According to SevenNet-0+D3(BJ) (machine-learned potential), NaLaO2 in R-3m has a V/N of 15.9 Å^3/atom. According to DFT (PBEsol), Ba₂FeNbO₆ in #123 (under uniaxial strain of +3.6% in the [001] direction) (remark: not the ground state) has a V/N of 13.3 Å^3/atom. At the PET-OMAD-S (machine-learned potential) level, Hf₂Zr₃NbN₆ in #156 shows a V/N of 11.4 Å^3/atom. According to PET-OMat-S (machine-learned potential), Zr4Ti2NbMoSi8 in Cm has a V/N of 16.3 Å^3/atom. At the PET-OMAD-S (machine-learned potential) level, In₅Bi₃ in #140 shows a V/N of 27.9 Å^3/atom. According to SevenNet-l3i5 (machine-learned potential), ScInSi₂O₇ in #5 (biaxial ε_∥ = +1%, (010) plane) has a V/N of 12.3 Å^3/atom. According to SevenNet-0 (machine-learned potential), HfZrC₂ in #166 has a V/N of 12.9 Å^3/atom. According to DFT (PBE), CdZn₂O₃ in #156 has a V/N of 13.8 Å^3/atom. Measurements on unstrained Ti (P63/mmc) find a volume of 17.64 Å³/atom (diffraction). According to EAM (force field), α-Ti (under uniaxial strain of +0.75% in the [0001] direction) has a V/N of 17.7 Å^3/atom. According to SevenNet-l3i5+D3(BJ) (machine-learned potential), Pb₂HfZrO₆ in #160 has a V/N of 14.7 Å^3/atom. Measurements on unstrained Ca5Ga2As6 (Pbam) find a volume of 23.90 Å³/atom (diffraction). At the PET-OMAD-S (machine-learned potential) level, Ca₅Ga₂As₆ in #55 (biaxial ε_∥ = -1.2%, (100) plane) shows a V/N of 22.8 Å^3/atom. According to r2SCAN meta-GGA, NbMoN₂ in #164 (at a pressure of 10 GPa) has a V/N of 10.1 Å^3/atom. According to PET-OMat-S (machine-learned potential), PtNi₃SiGe₃ in #6 (biaxial ε_∥ = -1.6%, (001) plane) has a V/N of 14.0 Å^3/atom. At the MACE-MPA-0+D3(BJ) (machine-learned potential) level, HfSSe in #10 (biaxial ε_∥ = +3%, (100) plane) shows a V/N of 23.7 Å^3/atom. As measured, unstrained BaZrO3 (Pm-3m) has a volume of 14.73 Å³/atom (diffraction). According to DFT (PBEsol), cubic BaZrO₃ in #221 (under uniaxial strain of +2.4% in the [001] direction) has a V/N of 14.9 Å^3/atom. According to WC, BaSrTi₂O₆ in #99 has a V/N of 12.3 Å^3/atom.